Computed values

Task: estimate the PBEsol result for Ta2Li (P21/m).
Answer: volume 17.4 Å³/atom

Task: estimate the r²SCAN result for Rb2CdF4 (I4/mmm) (+0.8% biaxial strain in the (001) plane).
Answer: volume 19.5 Å³/atom

Q: What does SG4 give for ScAu<sub>4</sub> (I4/m)?
A: The volume is 17.2 Å³/atom.

Q: What does HSE06+D3(BJ) give for H2SO4 (C2/c)?
A: The volume is 11.0 Å³/atom.
As measured, H2SO4 (C2/c) has a volume of 11.15 Å³/atom (diffraction).

Task: estimate the r²SCAN result for Nb<sub>3</sub>Mo<sub>2</sub>WB<sub>6</sub> (C2).
Answer: volume 10.8 Å³/atom

Task: estimate the PBEsol result for BiInSe<sub>3</sub> (P2<sub>1</sub>/m).
Answer: volume 27.8 Å³/atom

Q: What does optB86b-vdW give for YNiHgSi<sub>2</sub> (I-4m2)?
A: The volume is 17.3 Å³/atom.

Q: What does optB88-vdW give for CaAg<sub>2</sub>S<sub>2</sub> (P-3m1)?
A: The volume is 20.8 Å³/atom.

Q: What does PBEsol give for Cs3Ag2Cl2Br3 (I4/mmm) (+2% uniaxial strain along [110])?
A: The volume is 35.9 Å³/atom.

Q: What does optPBE-vdW give for ZnBiI (Cmcm)?
A: The volume is 38.3 Å³/atom.

Q: What does AM05 give for NaAg<sub>3</sub>Cl<sub>3</sub>Br (P4/mmm)?
A: The volume is 21.8 Å³/atom.

Task: estimate the r²SCAN-L result for L10 VPt (-2% biaxial strain in the (001) plane).
Answer: volume 13.9 Å³/atom
In the lab, unstrained VPt (P4/mmm) shows a volume of 14.08 Å³/atom (diffraction).

Q: What does HSE06 give for ordered ZnGe<sub>0.5</sub>Si<sub>0.5</sub>Sb<sub>0.5</sub>As<sub>1.5</sub> (P1)?
A: The volume is 23.6 Å³/atom.

Task: estimate the PET-OMAD-S (machine-learned potential) result for alpha-Zn<sub>2</sub>V<sub>2</sub>O<sub>7</sub> (+3% biaxial strain in the (001) plane).
Answer: volume 13.7 Å³/atom
As measured, unstrained Zn2V2O7 (C2/m) has a volume of 12.71 Å³/atom (diffraction).

Task: estimate the LDA result for MgZn4Se3Te2 (R3m).
Answer: volume 24.9 Å³/atom

Task: estimate the PBEsol result for Ca<sub>2</sub>CrSbO<sub>6</sub> (C2/m).
Answer: volume 11.4 Å³/atom

Task: estimate the PBEsol result for YPd<sub>2</sub>Al (R-3m).
Answer: volume 18.3 Å³/atom

Q: What does PBEsol give for Ta<sub>2</sub>IrCo<sub>5</sub> (Amm2)?
A: The volume is 12.2 Å³/atom.

Q: What does PBEsol give for BeAg2Br4 (I-42m)?
A: The volume is 28.1 Å³/atom.

Q: What does PET-OMat-S (machine-learned potential) give for Fe<sub>5</sub>Ru (Cmmm)?
A: The volume is 12.1 Å³/atom.

Task: estimate the HSEsol result for ordered Si<sub>0.5</sub>Sn<sub>0.375</sub>Ge<sub>0.125</sub> (P1).
Answer: volume 24.7 Å³/atom

Q: What does MS-B86bl give for fluorite-type BaBr<sub>2</sub> (Fm-3m)?
A: The volume is 40.3 Å³/atom.
When BaBr2 (Pnma) is measured, the volume is 33.90 Å³/atom (diffraction).

Task: estimate the PBEsol result for Bi2GeO5 (Cmc21) (+0.75% biaxial strain in the (100) plane).
Answer: volume 14.6 Å³/atom
Experiment gives unstrained Bi2GeO5 (Cmc21) a volume of 14.46 Å³/atom (diffraction).

Q: What does SCAN give for Ta<sub>2</sub>NbRu (P4/mmm)?
A: The volume is 16.4 Å³/atom.

Task: estimate the PET-OMat-S (machine-learned potential) result for Ba<sub>2</sub>SrWO<sub>6</sub> (C2/m).
Answer: volume 16.5 Å³/atom

Task: estimate the r²SCAN+D3(BJ) result for MgSc<sub>2</sub>SiO<sub>6</sub> (R-3).
Answer: volume 9.7 Å³/atom

Q: What does r²SCAN give for Y<sub>2</sub>InN (C2/m)?
A: The volume is 21.1 Å³/atom.

Q: What does rVV10 give for D019 YMg<sub>3</sub>?
A: The volume is 24.7 Å³/atom.

Task: estimate the r²SCAN+rVV10 result for CsKMnF<sub>2</sub>Cl<sub>4</sub> (I-4m2).
Answer: volume 24.5 Å³/atom

Task: estimate the SevenNet-0 (machine-learned potential) result for Rb2SnBrCl3I2 (Fmm2).
Answer: volume 38.0 Å³/atom

Q: What does PET-OMat-S (machine-learned potential) give for beta-MoGe<sub>2</sub> (I4/mmm)?
A: The volume is 15.4 Å³/atom.
In the lab, MoGe2 (Pnma) shows a volume of 15.65 Å³/atom (diffraction).

Q: What does PBEsol give for ZnSnBi2 (I-42d) (+0.75% uniaxial strain along [001])?
A: The volume is 34.2 Å³/atom.